First-principles data

| compound | space group | case | method | average volume per atom [Å^3/atom] | experimental value |
|---|---|---|---|---|---|
| cubic CaGeF6 | Fm-3m | - | r²SCAN+rVV10 | 16.3 | - |
| LaSb2 | Cmce | - | r²SCAN+rVV10 | 30.7 | - |
| monoclinic Cd32AlSe8S24 | Cm | no spin | r²SCAN+rVV10 | 25.8 | - |
| hexagonal dihafnium sulfide | P63/mmc | - | r2SCAN | 19.4 | - |
| kesterite copper zinc tin sulfide | - | - | HSE06+D3 | 19.4 | volume 20.02 Å³/atom (293 K, diffraction) |
| orthorhombic Ti2Ge | Pnma | - | r2SCAN | 16.5 | - |
| Mg8Cd7SnTe8Se8 | P1 | - | HSEsol | 30.3 | - |
| orthorhombic Na2CdS2 | Ibam | - | r²SCAN+rVV10 | 22.9 | - |